Calculated properties

When α-MgCl2 (R-3m) (+5.4% shear strain between [1-100] and [11-20]) is calculated with r2SCAN+D3(BJ) (remark: without LO-TO splitting), the highest zone-center phonon is 355 cm-1.
We ran DFT-HSE06 on BaAg₂SnS₄ (No. 23) (-2.4% uniaxial strain along [010]) and found that its lattice constant a is 6.901 Å, its lattice constant b is 7.094 Å, its lattice constant c is 8.302 Å, its density is 4.903 g/cm³, its mean distance to the nearest neighbour is 2.532 Å and its shortest distance from Sn to its first shell of neighbours is 2.394 Å. Measurements on BaAg2SnS4 (I222) find a = 6.885, b = 7.122, c = 8.136 Å (single crystal, single-crystal X-ray diffraction, on the paper's own axes). Measurements on unstrained BaAg2SnS4 (orthorhombic, I222) find a density of 5.022 g/cm³ (X-ray density).
We ran DFT (LDA) on Sr4SSe3 (Pmmm) (remark: doubtful: it includes the strain energy of another functional's geometry) and found that its formation energy is -2.2 eV/atom.
We ran LC-ωPBE on Rb₂VF₄ (No. 139) (+1% biaxial strain in the (001) plane) and found that its largest spin moment on one atom is 2.442 μB, its energy relative to the unstrained cell is 1.157 meV/atom and its mean in-plane stress, positive in tension is 1.029 GPa.
When Sr2Au (Fm-3m) (on the lattice of Sr2Ir) is calculated with DFT-r2SCAN, the density of states within about 0.2 eV of the Fermi level is 1.002 states/eV per atom and the mean Fermi velocity is 3.987 10⁵ m/s.
We ran PET-OMAD-S (machine-learned potential) on wurtzite SiC (started as wurtzite) and found that its bulk modulus is 213 GPa. Experimentally, SiC (3C, F-43m) has a bulk modulus of 218 GPa (XRD).
We ran DFT-r2SCAN on VW (No. 65) and found that its volume is 15 Å³/atom.
We ran optB88-vdW on Pd₂InF₈ (No. 12) (+0.5% uniaxial strain along [010]) and found that its density of states within about 0.4 eV of the Fermi level is 0.241 states/eV per atom.